Simulation summary

LDA run on CdMg6S8Zn (Cmmm) finished: hole mass (harmonic mean over directions) = 0.453 m_e
r2SCAN+D3(BJ) run on ordered SnS1.75Te0.25 (P3m1), (0001)-plane biaxial strain: +1.5% finished: volume = 24.5 Å³ per atom
PBEsol run on Co3Cu2Ta (Cm) finished: mean distance from the Cu site to its first shell of neighbours = 2.545 Å
PBEsol run on NiSiV (F-43m) finished: density = 5.708 g/cm³, mean distance to the nearest neighbour = 2.352 Å, lattice constant a = 5.432 Å, mean distance from the Ni site to its 8 nearest neighbours = 2.352 Å
MS2 run on LiFe6SnGe3 (R3m), -2.4% biaxial strain in the (0001) plane finished: density of states within about 0.4 eV of the Fermi level = 0.504 states/eV per atom, spin polarisation near the Fermi level = -49.51 %, largest spin moment on one atom = 1.674 μB
SevenNet-0 (machine-learned potential) run on WCoSi4 (P4/mmm) finished: volume = 14.2 Å³ per atom
PBEsol run on scandium aluminate (ScAlO3) (C2/m), (001)-plane biaxial strain: +1.6% finished: lattice constant a = 12.80 Å, lattice constant b = 3.166 Å, lattice constant c = 5.793 Å, density = 3.472 g/cm³, mean distance to the nearest neighbour = 1.836 Å, shortest distance from Sc to its first shell of neighbours = 2.038 Å [expt.: unstrained ScAlO3 (perovskite, Pnma): density 4.28 g/cm³]
r2SCAN run on B2MgO6Sn (R-3) finished: density = 4.519 g/cm³, mean distance to the nearest neighbour = 1.521 Å, lattice constant a = 4.717 Å, lattice constant c = 14.91 Å, mean distance from the Mg site to its 6 nearest neighbours = 2.103 Å [expt.: a = 4.707, c = 14.93 Å (diffraction)]
PBEsol run on La2FeAlO6 (R-3), -0.8% biaxial strain in the (0001) plane (remark: doubtful: the run may have ended in a false, metastable or unconverged electronic or spin state) finished: net magnetic moment = 0.10 μB per atom
PBEsol run on Co2AlO4 (Imma) (remark: not the ground state) finished: net magnetic moment = 0.43 μB per atom
GW (G0W0@PBE) run on h-BN (P63/mmc), +1.5% biaxial strain in the (0001) plane finished: calculated band gap = 4.75 eV [expt.: unstrained BN (hexagonal, P63/mmc): band gap 6.4 eV (approximate)]
rev-vdW-DF2 run on ordered Sn0.5Ge0.5O (P4/nmm), (001)-plane biaxial strain: +1.6% (remark: doubtful) finished: hole mass (harmonic mean over directions) = 0.949 m_e
CHGNet 0.3.0 (machine-learned potential) run on CHf4N3 (C2/m), (001)-plane biaxial strain: +1.5% finished: volume = 12.0 Å³ per atom
PET-MAD-S 1.6 (machine-learned potential) run on GeSb4Se8Sn (Cm), uniaxial strain ε = +1.5% along [100] finished: volume = 29.2 Å³ per atom
r2SCAN run on GeSi3O8 (P3) finished: volume = 16.1 Å³ per atom
PBEsol run on Ag2F5Li3 (Immm), (001)-plane biaxial strain: +0.8% finished: lattice constant a = 2.896 Å, lattice constant b = 4.433 Å, lattice constant c = 16.45 Å, density = 5.213 g/cm³, mean distance to the nearest neighbour = 2.049 Å, shortest distance from Ag to its first shell of neighbours = 2.321 Å
r2SCAN run on Hf3Mo3Sn2 (R32), (11-20)-plane biaxial strain: -1.2% finished: calculated band gap = 0.00 eV
LDA run on rocksalt nickel oxide, (001)-plane biaxial strain: -0.75% (remark: not the ground state; doubtful) finished: volume = 8.2 Å³ per atom [expt.: unstrained NiO (Fm-3m): volume 9.11 Å³/atom (diffraction)]
PBEsol run on C3Ta2V (I4/mmm) finished: volume = 10.4 Å³ per atom
PBEsol run on Na2H8AsPO10 (Pm), at 3 GPa (remark: doubtful) finished: hole mass (harmonic mean over directions) = 3.585 m_e
r2SCAN run on Ba2Se3Te3Ti2 (P-6m2) finished: density of states within about 0.2 eV of the Fermi level = 0.385 states/eV per atom
PET-MAD-S 1.6+D3(BJ) (machine-learned potential) run on Al6AsP4Sb (Pm) finished: formation energy = -0.57 eV per atom
HSE06 run on ordered Sn0.75Si0.25C (P-43m), (001)-plane biaxial strain: -2.4% finished: calculated band gap = 2.21 eV
PBEsol run on NiAg (R-3m), +1.5% uniaxial strain along [0001], other dimensions held finished: mean distance to the nearest neighbour = 2.686 Å, shortest distance from Ni to its first shell of neighbours = 2.686 Å, longest distance from Ni to its first shell of neighbours = 2.690 Å